Calculated properties

GGA-PBEsol gives MgCdSe2 [#156] (remark: without LO-TO splitting) a highest phonon wavenumber at q = 0 (without LO–TO splitting) of 270 1/cm.

PET-OMat-S (machine-learned potential) gives CuNiAl3 [#156] (remark: without LO-TO splitting) a highest phonon wavenumber at q = 0 (without LO–TO splitting) of 372 1/cm.

In the lab, ZnSe (F-43m) shows a highest zone-centre phonon of 207 cm⁻¹ (zincblende, Raman scattering). Stillinger-Weber (force field) predicts that zinc-blende ZnSe [F-43m] (remark: without LO-TO splitting) has a highest phonon wavenumber at q = 0 (without LO–TO splitting) of 338 1/cm.

PET-OMAD-S (machine-learned potential) predicts that HfMoC [#156] (remark: without LO-TO splitting) has a highest phonon wavenumber at q = 0 (without LO–TO splitting) of 634 1/cm.

GGA-PBEsol predicts that Al2AsSb [P-4m2] (+1% biaxial strain in the (001) plane) (remark: without LO-TO splitting) has a highest phonon wavenumber at q = 0 (without LO–TO splitting) of 350 1/cm.

Measurements on CsCl (Pm-3m) find a highest zone-centre phonon of 101 cm⁻¹ (film, far-infrared transmission). GGA-PBEsol predicts that alpha-CsCl [#221] (remark: without LO-TO splitting) has a highest phonon wavenumber at q = 0 (without LO–TO splitting) of 94 1/cm.

GGA-PBEsol predicts that PbHg2 [#191] (remark: without LO-TO splitting) has a highest phonon wavenumber at q = 0 (without LO–TO splitting) of 96 1/cm.

GFN1-xTB (tight binding) gives α-Ti [#194] (remark: without LO-TO splitting) a highest phonon wavenumber at q = 0 (without LO–TO splitting) of 303 1/cm.